Compound & Space group & Case & Theory & Remark & Result & measured \\
\hline
ZnCl$_2$ & - & two-dimensional structure, in-plane strain: +0.75%, biaxial & PET-OMAD-S (machine-learned potential) & without LO-TO splitting & highest-frequency Γ mode without LO–TO splitting 263 1/cm & - \\
Ru2CoNiSi4 & Cmmm & - & SevenNet-0 (machine-learned potential) & without LO-TO splitting & highest-frequency Γ mode without LO–TO splitting 301 1/cm & - \\
Ga$_6$InSb$_4$As$_3$ & R3m & - & optB86b-vdW & - & calculated bandgap 0.0 eV & - \\
ordered HgS$_{0.25}$Se$_{0.25}$Te$_{0.5}$ & I$\bar{4}$ & - & N12 & - & E$_f$ -0.1 eV per atom & - \\
PtZr$_2$S$_6$ & P$\bar{3}$1m & - & M06-2X & - & E$_{onset}$ (α = 10 μm⁻¹) 4.639 eV; spectral reflectance at 589 nm 20.28 %; index of refraction n for 589 nm light 2.639; imaginary refractive index (589 nm) 0.000; index of refraction n for 193 nm light 2.399; imaginary refractive index (193 nm) 1.736 & - \\
C$_7$H$_7$N$_5$O$_2$S & P$\bar{1}$ & at 1.5 GPa & r2SCAN+D3(BJ) & - & wavenumber of the lowest-lying optical phonon at the Brillouin zone centre (negative if imaginary) 53.06 1/cm & - \\
Ga$_4$Ti$_3$ & Immm & in the Zr$_3$Ga$_4$ lattice & PBEsol & - & electronic density of states near the Fermi level (within about 0.2 eV) 0.708 states/eV per atom & - \\
cubic YOH & F$\bar{4}$3m & - & HSE06 & - & calculated bandgap 5.0 eV & YOH (fcc): optical gap = 3.6 eV (film, direct allowed transitions, approximate value) \\
ordered Cd$_{0.125}$Mg$_{0.875}$S$_{0.625}$Se$_{0.375}$ & P3m1 & - & r2SCAN & - & crystallographic density D$_x$ 2.909 g/cm3; mean nearest-neighbor separation 2.478 Å; cell length a 4.095 Å; c lattice constant 26.72 Å; average distance from the Mg site to its 4 nearest neighbors 2.504 Å & - \\
CdNi$_2$AgSc$_4$ & R$\bar{3}$m & - & r2SCAN & - & crystallographic density D$_x$ 5.891 g/cm3; mean nearest-neighbor separation 2.841 Å; cell length a 4.687 Å; c lattice constant 23.00 Å; average distance from the Cd site to its 8 nearest neighbors 2.897 Å & - \\
Ba3As2Sb & P-62m & - & r2SCAN & - & electron effective mass 0.28 m₀ & - \\
TaScSr$_2$O$_6$ & P4/mmm & - & SevenNet-0 (machine-learned potential) & - & wavenumber of the lowest-lying optical phonon at the Brillouin zone centre (negative if imaginary) -69.42 1/cm & - \\
ordered In$_{0.5}$Ga$_{0.5}$B$_2$ & Immm & - & r2SCAN & - & average volume per atom 11 Å^3/atom & - \\
LaZrNbO6 & P-31c & - & r2SCAN & doubtful & electron effective mass 2.93 m₀ & - \\
C$_{10}$H$_{24}$N$_2$NiO$_6$ & C2 & - & optB86b-vdW+U & - & max. atomic spin moment m$_s$ 1.799 μ_B & - \\
SmSeF & P4/nmm & in the SmSF lattice & r2SCAN & - & electronic density of states near the Fermi level (within about 0.2 eV) 0.813 states/eV per atom; degree of spin polarisation around E$_F$ 88.89 %; max. atomic spin moment m$_s$ 5.009 μ_B & - \\
Pt$_5$Fe & Cmmm & ferromagnetic (010) planes stacked antiferromagnetically & r2SCAN & - & calculated bandgap 0.0 eV & - \\
MgNbNi2 & Fm-3m & - & HSE06 & - & calculated bandgap 0.0 eV & - \\
Ir$_5$FeV$_4$ & P4/mmm & - & TPSS & - & E$_f$ -0.4 eV per atom & - \\
C$_4$Te$_6$ & P2$_1$/c & - & rVV10 & - & average volume per atom 27 Å^3/atom & - \\
CuZnGa$_2$In$_2$O$_8$ & Pm & uniaxially strained by +2% along [010] & PBEsol & - & electronic density of states near the Fermi level (within about 0.4 eV) 0.154 states/eV per atom; degree of spin polarisation around E$_F$ -81.44 %; max. atomic spin moment m$_s$ 0.609 μ_B; elastic strain energy 1.262 meV per atom; uniaxial stress (tension positive) 2.013 GPa & - \\
CaYPd4Si2P2 & P4mm & +3% uniaxial strain along [110] & r2SCAN & - & average volume per atom 17 Å^3/atom & - \\
In$_5$Ti$_4$Sc & P4/mmm & - & optB88-vdW & doubtful: it includes the strain energy of another functional's geometry & E$_f$ -0.2 eV per atom & - \\
C7H3ClN2O2 & P-1 & - & r2SCAN+D3(BJ) & - & average volume per atom 12 Å^3/atom & volume = 12.91 Å³/atom (294 K, diffraction) \\